First-principles data

* polar orthorhombic hafnia (100) surface [Pca21, #29], 10.4 Å slab: revTPSS calculated minimum direct band gap 4.376 eV [lab value: bulk HfO2 (monoclinic, P21/c): smallest direct gap 5.61 eV (powder, 300 K, diffuse reflectance)]